DFT results

Sb2OSe2 (No. 12) / HSE06+D3 / net magnetic moment 0.00 μB per atom
Sc9Re12Ir8N6 (P312), (0001) surface / r2SCAN / surface energy 2.18 J/m²
Sc2HfB6 (P6/mmm) / r2SCAN / volume 10.0 Å³ per atom
ScHf3B2BiS (No. 156) / r2SCAN / bulk modulus 122 GPa
Fe2CoRh (No. 123) / r2SCAN / net magnetic moment 2.29 μB per atom
PdO2 (No. 136) / HSE06 / net magnetic moment 0.00 μB per atom
HfTaSi (Fmmm) / r²SCAN, intrinsic part, bands filled at 300 K / spin Hall conductivity in r2SCAN -642 ħ/e S/cm / spin Hall conductivity in r2SCAN with the spin along its own flow 147 ħ/e S/cm
Au2S (Pn-3m), temperature: 600, bands: hse06, carriers: holes, doping: 19 / phonons at Γ and the response to a field (r²SCAN+rVV10) / static permittivity, as AMSET was given it 7.0 / polar phonon's effective energy 12 meV
Y4BiPdSe3 (R3m) / r²SCAN+rVV10 / ratio of the second-greatest to the greatest of the three principal plasma energies 1 / share of sunlight that a flat surface absorbs 49 % / transmittance of daylight through a film 10 nm thick 50 % / plasmonic quality −ε1/ε2 at 633 nm 0.00 / reflectance at 633 nm 35 % / contrast of the reflectance between polarisations at 633 nm 7 points
Hf2As3 (No. 129), start: r²SCAN / G₀W₀@r²SCAN / lifetime of electrons at 2 eV by G0W0 13.4 fs / inelastic mean free path of electrons at 2 eV by G0W0 5.6 nm / inelastic mean free path of electrons at 5 eV by G0W0 0.9 nm
CaTiO3 (R3c) / r2SCAN / static dielectric constant 53.3 [measured: CaTiO3 (Pnma): static permittivity = 160 (ceramic, microwave frequency)]
CdZnSb2 (No. 29) / HSE06 / theoretical band gap 0.42 eV
Lu3Cu3Sb4 (No. 220), temperature: 600, bands: hse06, carriers: holes, doping: 19 / AMSET without the carriers' screening of phonons (r²SCAN's bands fitted to HSE06's, with spin-orbit coupling) / mobility of holes at 600 K by AMSET 55 cm²/(V s) / mobility of holes at 600 K by AMSET along the second-best axis 55 cm²/(V s) / share of polar phonons in the pure crystal's scattering of holes at 600 K 95 % / rate at which polar phonons scatter holes in the pure crystal at 600 K 39.9 per ps / mobility with 10¹⁹ holes per cm³ at 600 K by AMSET 49 cm²/(V s) / conductivity with 10¹⁹ holes per cm³ at 600 K by AMSET 78 S/cm
SrMn2O3 (No. 71) / r²SCAN+U, at 300 K with vibrations / volume at 300 K with vibrations by r2SCAN+U 13.33 Å³ per atom
Li2O (P42/mnm) / r2SCAN / net magnetic moment 0.00 μB per atom
rutile-type ZrO2 (No. 136), window: 120 400 / PBEsol / scattering efficiency of the strongest Raman line between 120 and 400 cm⁻¹ 0.0 10⁻⁹ per cm and steradian / scattering efficiency of all the Raman lines between 120 and 400 cm⁻¹, longitudinal ones aside 0.0 10⁻⁹ per cm and steradian / highest vibration at Γ, without the longitudinal shift 767 cm⁻¹ [measured: ZrO2 (monoclinic, P21/c): highest zone-centre phonon = 753 cm⁻¹ (powder, Raman spectroscopy)]
AuCu3-type YSn3 (No. 221), spin-orbit: if heavy / Eliashberg theory (on r²SCAN's linear response, with PBEsol's spin-orbit correction) / coherence length without defects in r2SCAN, with any correction for spin-orbit coupling 52 nm / spread of the superconducting gap over the Fermi surface in r2SCAN, with any correction for spin-orbit coupling 14 % / product of λ and the phonons' mean square energy in r2SCAN, with any correction for spin-orbit coupling 116 meV²
VWCl6 (No. 162) / r²SCAN+U+rVV10 / volume 24.6 Å³ per atom
Ba2HgTe3 (No. 62) / r2SCAN / net magnetic moment 0.00 μB per atom
RbLi6SbO6 (No. 166) / r2SCAN / density 4.02 g/cm³ / energy above competing phases -51 meV/atom / cohesive energy 4.14 eV/atom
LuCuZn2Te4 (11-20) surface (No. 160) / r²SCAN+rVV10 / surface energy 0.54 J/m²
LaGdCuTiO6 (No. 7) / r²SCAN+U / net magnetic moment 0.00 μB per atom
K2W2O7 (No. 14) / r²SCANh / net magnetic moment 0.00 μB per atom
BaAcC4 (No. 12), wavelength: 633, thickness: 10 / r²SCAN, from the optical spectrum / plasma energy of the free electrons 3.57 eV